| Crystal | Space group | System | Theory | Remark | Result | observed |
|---|---|---|---|---|---|---|
| tetragonal MoNa₃O₄Cl | No. 129 | - | r2SCAN | - | hole polaron level above the VBM 2.03 eV; self-trapped hole (STH) binding energy 0.86 eV | - |
| as-grown Ge:Ga (Ga concentration 10^20.05 cm⁻³, growth at 700 °C) | - | - | Our DFT code (r2SCAN) | in holes, at the solubility limit | log10 doping limit (cm⁻³) 20.82 | - |
| hexagonal CuCaAs | No. 194 | - | r2SCAN | - | heat of formation -0.95 eV per atom | - |
| AcThB2C2 | C2/m | - | r2SCAN | - | heat of formation -0.44 eV per atom | - |
| CaSn2P2 | R-3m | - | r2SCAN+rVV10 | - | V/N 24.2 Å^3/atom | - |
| brannerite-type zinc metavanadate | No. 12 | - | r2SCAN | - | V/N 11.1 Å^3/atom | ZnV2O6 (C2): volume 11.07 Å³/atom (diffraction) |
| SiH3NHCH3 at 300 °C | - | - | B3LYP-D3(BJ) | - | oxide-surface transition-state energy 0.35 eV; reaction energy E_rxn on the oxide substrate -0.63 eV | - |
| Mg2ZnCl6 | Cm | - | r2SCAN | - | theoretical density 2.65 g cm⁻³; energy above the convex hull of competing phases 50 meV/atom; E_coh per atom 3.26 eV per atom | - |
| orthorhombic AgLi₃Te₂ | No. 72 | - | HSE06 | - | computed direct gap Eg^dir 2.73 eV | - |
| tetragonal Bi₂CuLa | No. 129 | - | PBEsol | - | V/N 25.7 Å^3/atom | - |
| VS | Pmmn | (001) surface | r2SCAN+rVV10 | - | surface energy σ 1.31 J/m² | - |
| 550 °C-annealed GaP with an InP content of 20% and beryllium doping of 10^17.7 cm⁻³ (growth conditions: 850 °C, anion share 0.25, 10^−1 bar hydrogen) | - | - | VASP (PBEsol with hybrid band edges) | - | log10 p (cm^-3) 17.64; EA − EV 0.0380 eV; decimal logarithm of the compensation charge density in cm⁻³ 13.65; chemical-potential supersaturation -0.569 eV | - |
| 10^17.95 cm⁻³ Li-doped MgTe from growth at 1000 °C and anion share 1 | - | - | VASP (PBEsol) | - | decimal logarithm of the solubility in atoms per cubic centimetre 21.48; chemical-potential supersaturation -0.948 eV | - |
| cubic Tc₂VTi(110) | No. 225 | - | r2SCAN+rVV10 | - | surface energy σ 3.23 J/m² | - |
| tetragonal FeZr₂ | No. 140 | - | PBE | - | magnetic moment 0.00 Bohr magnetons per atom | - |
| rhombohedral Li₄Na | No. 166 | - | LDA | - | heat of formation 0.03 eV per atom | - |
| HfO(TeO3) | P21/c | - | r2SCAN+rVV10 | - | theoretical density 8.03 g cm⁻³; energy above the convex hull of competing phases 43 meV/atom; E_coh per atom 5.89 eV per atom | - |
| BaPd2Si | Cmcm | (001) surface | r2SCAN | - | surface energy σ 0.85 J/m² | - |
| CrB-type YSi | Cmcm | - | r2SCAN | - | magnetic moment 0.00 Bohr magnetons per atom | - |
| hexagonal Mg₃LaP₃ | No. 194 | - | PBEsol | - | heat of formation -0.90 eV per atom | - |
| orthorhombic Al₄NiLu | No. 63 | - | r2SCAN | - | heat of formation -0.55 eV per atom | - |
| tetragonal BaLi₂I₄(310) | No. 125 | - | r2SCAN+rVV10 | - | surface energy σ 0.28 J/m² | - |
| cubic Zn₄B₆O₁₃ | No. 217 | - | r2SCAN | - | hydrogenic donor binding energy 221.76 meV; hydrogenic donor radius 4.6 Å; ε_static (point-charge screening) 7.4 | - |
| tetragonal SnAl₅Zr₂(001) | No. 123 | - | r2SCAN | - | surface energy σ 1.31 J/m² | - |
| hexagonal Rh₃LaB₂ | No. 191 | - | r2SCAN+rVV10 | - | magnetic moment 0.00 Bohr magnetons per atom | - |
| GaN: the GaN(10−10) surface with 1 O and 3 H added, structure 7ec273 | - | - | Our DFT code (PBEsol) | - | total energy change from the initial state -0.21 eV | - |
| hexagonal TiCuLa₃S₇ | No. 173 | - | r2SCAN | - | magnetic moment 0.00 Bohr magnetons per atom | - |
| LaRhGe | Pnma | - | r2SCAN | - | heat of formation -0.94 eV per atom | - |
| hexagonal Ir₃Ho₅(101̄2) | No. 193 | - | r2SCAN | - | work function φ 3.16 eV | - |
| tetragonal NiGdBC | No. 129 | - | r2SCAN | - | heat of formation -0.54 eV per atom | - |
| monoclinic Nb₈AsSe | No. 11 | - | r2SCAN | - | heat of formation -0.35 eV per atom | - |
| PtTeS | P3m1 | orbitals: Pt S Te | r2SCAN+D4 | - | computed smallest direct bandgap minus fundamental bandgap of an isolated layer 0.45 eV; isolated-layer ionization energy IE (work function if metallic) 5.77 eV; work function difference ΔΦ between the two faces of a free-standing layer 1.62 eV; computed band gap increase from bulk to freestanding monolayer 1.06 eV; net magnetic moment per unit area of a freestanding monolayer 0 μB per nm² | - |